Within DFT-r2SCAN, rhombohedral intermetallic ScPt<sub>2</sub>Ga<sub>4</sub> (R-3m) is found to have a D<sub>calc</sub> of 10.23 g cm⁻³, a mean NN distance of 2.586 Å, a unit-cell parameter a of 4.339 Å, a c-axis lattice parameter of 21.33 Å and an average distance from the Pt site to its 11 nearest neighbors of 2.773 Å.

Within rVV10, trigonal Mo<sub>3</sub>HfS<sub>6</sub>Te<sub>2</sub> (P3m1) is found to have a lowest zone-centre optic mode frequency (negative when imaginary) of 13.50 cm⁻¹.

Within BEEF-vdW, monoclinic barium silver bismuth selenide (Ba<sub>2</sub>Ag<sub>5</sub>BiSe<sub>6</sub>) (C2/m) is found to have an electron band mass of 0.47 m0.

In the lab, unstrained Nb2O5 (amorphous) shows a static permittivity of 40. Within DFT-PBEsol, Nb2O5 (C2/m) (-0.8% uniaxial strain along [100]) is found to have a static ε<sub>r</sub> of 29.9.

Within MEAM (force field), tetragonal intermetallic Fe<sub>3</sub>CoMn<sub>2</sub> (P4/mmm) (pressurized to 2.5 GPa) is found to have a lowest zone-centre optic mode frequency (negative when imaginary) of 76.12 cm⁻¹.

tetragonal iron gallium telluride (FeGa<sub>2</sub>Te<sub>4</sub>) (P-42m) (uniaxial [001] strain of -3.6%, laterally clamped) was studied in DFT-HSE06 (remark: not the ground state), where its net magnetic moment μ equals 0.57 Bohr magnetons per atom.

Within r2SCAN+SOC, cubic zirconium copper sulfide (ZrCu<sub>3</sub>S<sub>4</sub>) (P-43m) (in the TiCu<sub>3</sub>S<sub>4</sub> lattice) (remark: doubtful: the average over energy may be far from the value at the Fermi level itself, and can even change the other way) is found to have a DOS within ~0.2 eV of E<sub>F</sub> of 0.935 states/eV per atom.

Within rVV10, monoclinic LiSO<sub>3</sub>F (lithium fluorosulfonate) (C2/m) ((001) biaxial strain, ε = +0.75%) is found to have an energy relative to the unstrained structure of 0.240 meV per atom and a half-trace of the in-plane stress tensor (compression negative) of 0.400 GPa.

Within DFT-PBEsol, tetragonal intermetallic LaSc<sub>2</sub>Ni (P4/mmm) is found to have a C<sub>13</sub> of 38.20 GPa, a C<sub>33</sub> of 78.95 GPa, a C<sub>44</sub> of 33.46 GPa, an unscreened plasma energy averaged over polarisation directions of 4.597 eV, a Drude ħω_p (ab-plane component) of 5.261 eV and a c-axis Drude plasma frequency of 2.838 eV.

AgPd2Pt5 (Amm2) was studied in EAM (force field), where its bulk modulus equals 248 GPa.

tetragonal Al<sub>2</sub>CdGeN<sub>4</sub> (I-42m) was studied in DFT-HSE06, where its calculated E<sub>g</sub>^dir equals 3.423 eV.

monoclinic Ga<sub>2</sub>InTe<sub>2</sub>Se (Cm) ((001) biaxial strain, ε = -1.5%) was studied in r2SCAN+D3(BJ) (remark: without LO-TO splitting), where its maximum zone-center phonon frequency (no LO-TO splitting) equals 284 cm⁻¹.

Hf5Pd3 (P4/mmm) (on the lattice of Hf5Ni3) was studied in SCAN, where its DOS within ~0.2 eV of E<sub>F</sub> equals 0.674 states/eV per atom.

Within MGGAC, La2HfZrN2O4 (C2) is found to have an electron band mass of 0.67 m0.

monoclinic ordered La<sub>3</sub>GeSe<sub>1.5</sub>S<sub>0.5</sub> (C2) was studied in DFT-PBEsol, where its DOS within ~0.4 eV of E<sub>F</sub> equals 0.386 states/eV per atom, its Voigt–Reuss–Hill shear modulus equals 39.40 GPa, its VRH-averaged elastic modulus E equals 99.72 GPa, its highest Γ-point phonon frequency of the simulation cell equals 220.1 cm⁻¹, its enthalpy of mixing ΔH<sub>mix</sub> from the Immm end members La<sub>3</sub>GeSe<sub>2</sub> and La<sub>3</sub>GeS<sub>2</sub> equals 2.769 meV per atom and its Hill-averaged Poisson ratio equals 0.266.

Within DFT-PBEsol, tetragonal Ta<sub>2</sub>CO (P4/mmm) is found to have a lowest zone-centre optic mode frequency (negative when imaginary) of -142.4 cm⁻¹.

Within DFT-PBEsol, orthorhombic intermetallic W<sub>3</sub>Ru (Immm) is found to have a DOS within ~0.2 eV of E<sub>F</sub> of 0.823 states/eV per atom and a mean magnitude of the group velocity on the Fermi surface of 4.291 10⁵ m/s.

Within r2SCAN+rVV10, Al2SeS (R3m) is found to have an electron band mass of 0.49 m0.

Within DFT (LDA), monoclinic Y<sub>4</sub>Te<sub>3</sub>Se<sub>3</sub>S (C2) (remark: doubtful: it includes the strain energy of another functional's geometry) is found to have a ΔH<sub>f</sub> of -1.63 eV/atom.

monoclinic AlGaZnS<sub>2</sub>O<sub>2</sub> (C2) ((001) biaxial strain, ε = -1%) was studied in DFT-PBEsol, where its lowest zone-centre optic mode frequency (negative when imaginary) equals 104.5 cm⁻¹.

Within DFT-r2SCAN, tetragonal intermetallic NbCu<sub>2</sub> (I4/mmm) is found to have an electrical resistivity at 300 K of 18.3 micro-ohm cm.

Within DFT-r2SCAN, Eu2HfZrP4 (P2/m) (remark: not the ground state; without LO-TO splitting) is found to have a maximum zone-center phonon frequency (no LO-TO splitting) of 329 cm⁻¹.

hexagonal LuSeH (P-6m2) was studied in DFT-r2SCAN, where its ΔH<sub>f</sub> equals -1.56 eV/atom.

In the lab, unstrained CuInSe2 (I-42d) shows a volume of 24.24 Å³/atom (diffraction). α-copper indium diselenide ((110) biaxial strain, ε = +2.4%) was studied in PET-OMat-S (machine-learned potential), where its volume per atom equals 26.1 Å³/atom.

In2GaAlP4 (Pm) was studied in PBEsol+SOC (remark: doubtful: it includes the strain energy of another functional's geometry), where its ΔH<sub>f</sub> equals -0.31 eV/atom.

orthorhombic Hg<sub>3</sub>K<sub>3</sub>Rb<sub>3</sub>Te<sub>2</sub>Se (Imm2) (pressurized to 4 GPa) was studied in DFT-r2SCAN, where its lowest zone-centre optic mode frequency (negative when imaginary) equals 12.11 cm⁻¹, its average electronic part of the relative permittivity equals 6.341 and its polarization-averaged long-wavelength refractive index equals 2.518.

Measurements on TiO2 (P21/c) find a volume of 8.68 Å³/atom (diffraction). baddeleyite-type TiO2 (P21/c) was studied in optB88-vdW, where its volume per atom equals 9.8 Å³/atom.

monoclinic ordered SrLaAgSe<sub>1.5</sub>S<sub>1.5</sub> (Cm) was studied in r2SCAN+D3(BJ), where its average electronic part of the relative permittivity equals 6.253 and its polarization-averaged long-wavelength refractive index equals 2.501.

tetragonal ordered Al<sub>0.5</sub>Ga<sub>0.5</sub>AsO<sub>4</sub> (I-4m2) was studied in HLE17, where its directionally averaged hole effective mass (harmonic mean) equals 2.025 m0.

Within PET-OMat-S (machine-learned potential), rhombohedral intermetallic Ca<sub>2</sub>Rh<sub>3</sub>Cu (R-3m) is found to have a C<sub>44</sub> of 40.83 GPa, a Hill-averaged Poisson ratio of 0.310, a polycrystalline P-wave velocity of 4.893 km s⁻¹, a transverse elastic wave velocity in the polycrystal of 2.568 km s⁻¹ and a Debye temperature Θ<sub>D</sub> from the average sound velocity of 328.2 K.

hexagonal SnLu<sub>4</sub>C<sub>2</sub>Sb (P-6m2) was studied in HSEsol, where its volume per atom equals 20.1 Å³/atom.

rhombohedral intermetallic Hf<sub>2</sub>Ta<sub>3</sub>Pt (R-3m) was studied in DFT-HSE06 (remark: without LO-TO splitting), where its maximum zone-center phonon frequency (no LO-TO splitting) equals 242 cm⁻¹.